DFT results

According to evGW@r2SCAN, Ca6Se3O2 (space group C2/m) (+1% biaxial strain in the (001) plane) has a theoretical min. direct gap of 2.118 eV.

According to HSEsol, KNa4CuO2Se (space group P4/mmm) (+3% uniaxial strain along [001], other dimensions held) has a theoretical bandgap energy of 2.60 eV.

According to WC, tetragonal CuAlSe2 (space group P42/m, no. 84) has a softest optical mode frequency at q = 0 (negative if unstable) of 35.71 1/cm.

According to GGA-PBEsol, tetragonal GeSi2 (space group I-4m2, no. 119) has a Voigt–Reuss–Hill shear modulus of 58.93 GPa, a Young's modulus E in the Hill approximation of 143.8 GPa, an elastic stiffness constant C11 of 171.9 GPa, an elastic stiffness constant C12 of 28.87 GPa and an elastic stiffness constant C13 of 55.91 GPa.

According to GGA-PBEsol, trigonal AlGeP (space group P3m1, no. 156) has a cell volume per atom of 21.3 Å3/atom.

According to rVV10, orthorhombic AsF3 (space group Cmcm, no. 63) (remark: doubtful: it relaxed to a cell whose proportions differ from the given one's by over 8%) has a softest optical mode frequency at q = 0 (negative if unstable) of -250.4 1/cm.

According to r²SCAN, MnAgGa (space group P63/mmc) (on the lattice of MnCuGa) (remark: doubtful; without LO-TO splitting) has a highest-frequency Γ mode without LO–TO splitting of 289 1/cm.

At the PET-OMAD-S (machine-learned potential) level, tetragonal AgCuZnSiS4 (space group I-4, no. 82) shows a softest optical mode frequency at q = 0 (negative if unstable) of 63.98 1/cm.

According to r²SCAN, rhombohedral Bi2Sn3As6 (space group R3m, no. 160) has a lattice constant a of 4.131 Å, a length of lattice vector c of 56.83 Å, a D_calc of 7.258 g/cc and an average nearest-neighbor distance of 2.793 Å.

According to HISS, tetragonal HfAlC2 (space group P4/mmm, no. 123) (+2.4% axial strain along [001] at fixed cross-section) has a softest optical mode frequency at q = 0 (negative if unstable) of 185.4 1/cm.

According to r²SCAN, tetragonal NbPt (space group P4/nmm, no. 129) has a theoretical bandgap energy of 0.00 eV. When NbPt (phase not stated) is measured, the band gap is 0 eV (a metal, no gap).

At the r²SCAN level, Mg2Ir2P (space group P4/mbm) shows a N(E) within ~0.2 eV of EF of 0.513 states/eV per atom.

According to LDA, GaAl2As3 (space group P3m1) (+2.4% biaxial strain in the (11-20) plane, other dimensions held) has a theoretical bandgap energy of 0.72 eV.

According to PET-OMat-S (machine-learned potential), rhombohedral AuIrSe2 (space group R-3m, no. 166) has a Voigt–Reuss–Hill shear modulus of 28.40 GPa, a Young's modulus E in the Hill approximation of 77.26 GPa, an elastic stiffness constant C11 of 126.6 GPa, an elastic stiffness constant C12 of 51.55 GPa, an elastic stiffness constant C13 of 70.61 GPa and an elastic stiffness constant C33 of 237.2 GPa.

At the AM05 level, PdCuAl2 (space group Fm-3m) shows a N(E) within ~0.2 eV of EF of 0.204 states/eV per atom and an average Fermi velocity of 11.98 10⁵ m/s.

According to HLE16, rhombohedral KIF6 (space group R-3, no. 148) (remark: doubtful) has a directionally averaged hole effective mass (harmonic mean) of 6.328 m₀.

At the N12 level, tetragonal FePdPt2 (space group P4/mmm, no. 123) (uniaxially strained by -0.75% along [110]) shows a net magnetic moment μ of 1.05 Bohr magnetons per atom.

At the r²SCAN level, cubic Bi2Pt (space group Fm-3m, no. 225) shows a D_calc of 12.85 g/cc, an average nearest-neighbor distance of 2.952 Å, a lattice constant a of 6.817 Å and a Pt-site bond length averaged over the 8 nearest neighbours of 2.952 Å. Experimentally, Bi2Pt (pyrite, Pa-3) has a density of 13.526 g/cm³ (298 K).

According to GGA-PBEsol, ε-FeSi-type NiSi ((001) in-plane biaxial strain of -1%) has a cell volume per atom of 11.1 Å3/atom. Experiment gives unstrained NiSi (Pnma) a volume of 12.15 Å³/atom (diffraction).

According to GGA-PBEsol, tetragonal InGa6AlN8 (space group P-42m, no. 111) has a theoretical min. direct gap of 1.518 eV.

According to SevenNet-0 (machine-learned potential), CsAgAlF6 (space group C2) (remark: doubtful) has an enthalpy of formation of -2.59 eV atom⁻¹.

According to optB88-vdW, trigonal AlAsSiSe (space group P3m1, no. 156) has a softest optical mode frequency at q = 0 (negative if unstable) of 67.54 1/cm.

At the HSEsol+SOC level, monoclinic Sr2MgAlIn2 (space group Cm, no. 8) (uniaxially strained by +2.25% along [010]) shows a cell volume per atom of 28.3 Å3/atom.

According to HISS, monoclinic HgPb2ICl3 (space group Cm, no. 8) (remark: doubtful: the cell and its end members may not have kept one structure) has an enthalpy of mixing ΔH_mix from the C2/m end members HgPb2Cl4 and HgPb2I4 of 6.729 meV atom⁻¹.

At the HSE level, orthorhombic TbSBr (space group Pmmn, no. 59) (remark: not the ground state) shows a net magnetic moment μ of 2.00 Bohr magnetons per atom.

According to SOGGA, rhombohedral Pd3SnSe5 (space group R3, no. 146) has an enthalpy of formation of -0.35 eV atom⁻¹.

At the HSE level, HgZnSe2 (space group Pmn21) shows a theoretical bandgap energy of 0.86 eV.

According to HSE, rhombohedral CaCu2Sn (space group R-3m, no. 166) (lattice parameters set to CaPd2Sn values) (remark: without LO-TO splitting) has a highest-frequency Γ mode without LO–TO splitting of 214 1/cm.

At the GGA-PBEsol level, Pd2Cu2InSn (space group I4mm) shows a softest optical mode frequency at q = 0 (negative if unstable) of 74.94 1/cm.

According to r2SCANh, GeSe (space group Pmn21) has a theoretical bandgap energy of 1.15 eV. When GeSe (Pnma) is measured, the band gap is 1.2 eV (optical).

At the r²SCAN level, NaLi2BrI2 (space group I4/mmm) shows a lattice constant a of 4.219 Å, a length of lattice vector c of 18.28 Å, a D_calc of 3.782 g/cc, an average nearest-neighbor distance of 2.913 Å, a distance from iodine to the closest atom in its first coordination shell of 2.994 Å and a distance from I to its farthest first-shell neighbor of 3.223 Å.

According to PET-MAD-S 1.6 (machine-learned potential), Zr2Sn (space group I4/mcm) has a cell volume per atom of 23.0 Å3/atom.